DFT results

| crystal | space group | case | theory | remark | result | experiment |
|---|---|---|---|---|---|---|
| monoclinic ZnCd3S4 | Cm | - | B3LYP | - | calculated maximum bandgap in the neighbourhood of the Fermi energy 2.622 eV; calculated energy gap between occupied and unoccupied states 2.622 eV | - |
| orthorhombic Ir5CoAl6(010) slab | Cmmm | 19.1 Å thick | r2SCAN | doubtful | workfunction 4.99 eV | - |
| ReAg2Cl6 | R-3 | sheet, 2 layers | vdW-DF-C09 | - | ionization potential (IP) 6.22 eV | - |
| orthorhombic Na2CuO2(010) slab | Immm | 9.1 Å thick | PBE | - | calculated band gap 0.00 eV | - |
| CoFe | - | thin film exposing the (010) face, ~12 Å thick ({110} of the parent cubic lattice), outermost Fe replaced by Mo | PBEsol | - | ⟨dNN⟩ 2.405 Å; vertical distance between the top and bottom atoms 10.29 Å; nearest-neighbor distance between a substituted site and the rest of the film 2.422 Å | - |
| monoclinic TaW7N8 | Pm | V_W^{0} center (site 2 of 7), 32-atom host supercell | r2SCAN | - | mean density of states in a window of roughly ±0.4 eV centred on EF 0.382 states/eV per atom | - |
| orthorhombic Hf4NbC3N2 | Imm2 | - | r2SCAN | - | mean density of states in a window of roughly ±0.4 eV centred on EF 0.247 states/eV per atom | - |
| PtNi2 | P-3m1 | (10-11) surface, 4.3 Å film | PBEsol | - | ⟨dNN⟩ 2.383 Å; slab thickness d between the centres of the outermost atoms 2.876 Å; shortest interatomic distance 2.345 Å | - |
| trigonal TiSiC2 | P3m1 | Nb_Ti center (site 2 of 3), 1 of 12 replaced | PBEsol | doubtful | total magnetization of the cell 0.996 μB | - |
| CdTe | P3m1 | neutral Te vacancy, 36-atom cell | PBEsol | - | average outward breathing displacement of the defect's nearest neighbours -0.365 Å; largest displacement of a host atom 1.427 Å | - |
| trigonal In2Ga2SSe3 | P3m1 | Br_S center, 1 of 4 replaced | r2SCAN | doubtful: the moment doesn't fit the electron count, so bands are partly filled on this k-mesh | total magnetization of the cell 0.556 μB; largest local magnetic moment (spin contribution) 0.036 μB | - |
| 2H-AlP(11-20) slab | - | 15.5 Å thick | PBE | - | ionization potential (IP) 5.70 eV | - |
| L12 AgPt3 | - | - | revPBE | - | volume per atom 16.2 Å^3/atom | volume 14.83 Å³/atom (diffraction) |
| GeSb2Te4 | - | Sb_Te^{0} center (next to 3 Ge and 3 Sb) in a sheet, pure-element reservoirs, 28-atom supercell | PBEsol | doubtful: it includes the strain energy of another functional's geometry | defect formation energy 0.52 eV | - |
| orthorhombic CsAuSe | Cmcm | Cs_i^{0} center, 24-atom host supercell | PBEsol | - | largest displacement of a host atom 1.657 Å | - |
| tetragonal HfZrC2(110) slab | P4/mmm | 7.0 Å thick | LDA (VWN) | doubtful: it includes the strain energy of another functional's geometry | specific surface energy 2.07 J/m^2 | - |
| YMnAl | - | thin film exposing the (100) face, roughly 10 angstroms thick, using the ordered phase's crystallographic axes, outermost aluminum atoms replaced by gallium | PBEsol | - | calculated band gap 0.00 eV | - |
| monoclinic WMoS4 | Cm | ultrathin sheet, number of layers: 1 | r2SCAN+rVV10 | - | ionization potential (IP) 6.02 eV | - |
| orthorhombic Pd2GeSi(100) slab | Pmn2_1 | 3.5 Å thick | LDA | - | mean density of states in a window of roughly ±0.2 eV centred on EF 0.281 states/eV per atom | - |
| trigonal Mg2CdZnO4(11-20) slab | P3m1 | 8.2 Å thick | PBE | - | ionization potential (IP) 5.57 eV | - |
| 4H-SiC | P63mc | (10-10) surface, 10.7 Å film, hydrogen-capped | PBE | - | EA 2.44 eV | - |
| monoclinic Si2CGe | Cm | Si_C^{0} center, (10-10) biaxial strain ε = +2% (indexed on the ordered crystal's axes), 32 atoms per cell, elemental reference states | LDA | doubtful: it includes the strain energy of another functional's geometry | defect formation energy -1.88 eV | - |
| trigonal ZrRuP | P31m | P_Ru^{0} center, pure-element reservoirs, 27-atom supercell | PBEsol | - | defect formation energy 1.03 eV | - |
| tetragonal NaYBi | I4/mmm | - | PBE | - | lattice parameter a 4.487 Å; cell length c 17.61 Å; crystallographic density Dx 6.011 g/cm^3; ⟨dNN⟩ 3.159 Å; shortest interatomic distance 3.152 Å | - |
| PtCu3Sn4 | P2/m | Zn substituting for Cu (site 3 of 3), 16.7% Zn | PBE | - | mean density of states in a window of roughly ±0.4 eV centred on EF 0.391 states/eV per atom | - |
| monoclinic Cd2Zn2SiGeS8 | C2/m | - | RPBE+D3 | - | energy of mixing ΔE_mix (reference states: CdZnGeS4 and CdZnSiS4, both in space group Imma) 0.497 meV atom⁻¹ | - |
| hexagonal K6ZnS4 | P6_3mc | As_S center (7-fold site), 6.25% As-doped | HSE06 | - | calculated energy gap between occupied and unoccupied states 1.202 eV; total magnetization of the cell 1 μB; largest local magnetic moment (spin contribution) 0.348 μB | - |
| tetragonal NbInN2 | P4/mmm | - | r2SCAN | - | calculated band gap 0.00 eV | - |
| cubic AcH2 | Fm-3m | N_H center, 1 of 32 replaced | r2SCAN | - | lattice parameter a 5.934 Å; ⟨dNN⟩ (dopant site, 4-fold coordination) 2.469 Å; volume change per atom 0.889 % | - |
| antifluorite Li2Te | Fm-3m | (111) surface, 14.9 Å film | PBE | - | calculated band gap 2.71 eV | - |
| tetragonal Ti2HfCN2(110) slab | I4/mmm | 4.4 Å thick | revPBE | - | mean density of states in a window of roughly ±0.2 eV centred on EF 0.458 states/eV per atom | - |
| D03-ordered Fe3Al | - | Zn_Al center, 1 of 8 replaced | PBEsol | - | substitutional energy 1.12 eV | - |